Computed values

When VWN2 (P4/mmm) is calculated with DFT (PBE), the total magnetic moment per atom is 0.2 Bohr magnetons per atom.

We ran DFT (PBEsol) on LiNbO3-type manganese metastannate ((0001) plane strained biaxially by +2%, remaining dimensions unchanged) and found that its total magnetic moment per atom is 0.0 Bohr magnetons per atom.

When rhombohedral NiFe (#166) ((0001) plane strained biaxially by +1.5%, remaining dimensions unchanged) is calculated with r2SCAN meta-GGA, the total magnetic moment per atom is 1.8 Bohr magnetons per atom. In experiments on unstrained Fe0.5Ni0.5 (alloy, Fm-3m), the saturation moment per atom is 1.69 μB (experimental value quoted from Swartzendruber et al.).

When rhombohedral BiFeO3 (R3c) (at 10 GPa) is calculated with DFT (PBEsol), the total magnetic moment per atom is 0.0 Bohr magnetons per atom. In experiments on BiFeO3 (perovskite), the saturation moment per atom is 0.01 μB (in a saturating field, 5 K, weak ferromagnetism of canted antiferromagnet, epitaxial film, SQUID magnetometry).

When tetragonal Fe2Au3 (#139) is calculated with WC, the total magnetic moment per atom is 1.2 Bohr magnetons per atom.

We ran DFT (PBE) on cubic MnFeNi6 (#225) and found that its total magnetic moment per atom is 1.2 Bohr magnetons per atom.

When rhombohedral Sr2LaFeO6 (#148) is calculated with PBEsol+U, the total magnetic moment per atom is 0.3 Bohr magnetons per atom.

When cubic SRO is calculated with r2SCAN+rVV10, the total magnetic moment per atom is 0.5 Bohr magnetons per atom. As measured, SrRuO3 (orthorhombic distorted perovskite (GdFeO3 type), Pnma) has a saturation moment per atom of 0.28 μB (high-field magnetization).

When monoclinic Fe4CoNi (#6) is calculated with DFT (PBEsol), the total magnetic moment per atom is 2.0 Bohr magnetons per atom.

We ran DFT (PBEsol) on orthorhombic CrNbS4 (#65) (+2% [001] uniaxial strain) and found that its total magnetic moment per atom is 0.4 Bohr magnetons per atom.

When triclinic KTl2VF6 (#2) is calculated with PBE+U, the total magnetic moment per atom is 0.2 Bohr magnetons per atom.

When tetragonal GdErV2O8 (#119) (shear strain of +3.6% between the [110] and [001] directions) is calculated with r2SCAN meta-GGA, the total magnetic moment per atom is 0.8 Bohr magnetons per atom.

When trigonal TiCrN2 (#164) is calculated with RPBE, the total magnetic moment per atom is 0.6 Bohr magnetons per atom.

We ran DFT (PBE) on cubic K3ErI6 (#225) and found that its total magnetic moment per atom is 0.3 Bohr magnetons per atom.

When monoclinic H4FePtO4 (#10) (in the unit cell of H4FeNiO4) is calculated with DFT-LDA, the total magnetic moment per atom is 0.4 Bohr magnetons per atom.

We ran DFT (PBE) on Ce3Sn (Pm-3m) (on the lattice of La3Sn) and found that its total magnetic moment per atom is 1.0 Bohr magnetons per atom.

We ran DFT (PBEsol) on orthorhombic HfNbTiO6 (#44) and found that its total magnetic moment per atom is 0.0 Bohr magnetons per atom.

We ran r2SCAN meta-GGA on hexagonal ordered FeGe0.5Si0.5 (#187) (biaxial ε∥ = +3%, (0001) plane) and found that its total magnetic moment per atom is 0.9 Bohr magnetons per atom. In the lab, unstrained FeGe0.5Si0.5 (alloy, cubic FeSi type, P213) shows a saturation moment per atom of 0.1 μB (polycrystal, 5 K, spontaneous moment, SQUID magnetometry).

We ran DFT (PBE) on hexagonal GdH3O3 and found that its total magnetic moment per atom is 1.0 Bohr magnetons per atom. Experiment gives it a saturation moment per atom of 0.9986 μB (powder, in a saturating field, 2 K, SQUID magnetisation).

We ran optB88-vdW on monoclinic iron phosphorus trisulfide (#12) ((001) plane strained biaxially by +2.4%, remaining dimensions unchanged) (remark: not the ground state) and found that its total magnetic moment per atom is 0.0 Bohr magnetons per atom.

When cubic TmNiAs (#216) is calculated with r2SCAN meta-GGA, the total magnetic moment per atom is 0.6 Bohr magnetons per atom.

When Y3Ni13B2 (P6/mmm) is calculated with DFT-LDA, the total magnetic moment per atom is 0.0 Bohr magnetons per atom. In experiments on Y3Ni13B2 (phase not stated), the saturation moment per atom is 0.0139 μB (5 K, in 5 T, weak ferromagnetism).

When tetragonal Y2Ti2O3S3 (#115) is calculated with DFT (PBEsol), the total magnetic moment per atom is 0.1 Bohr magnetons per atom.

We ran PBE+U on IrMn3F12 (Im-3m) and found that its total magnetic moment per atom is 0.8 Bohr magnetons per atom.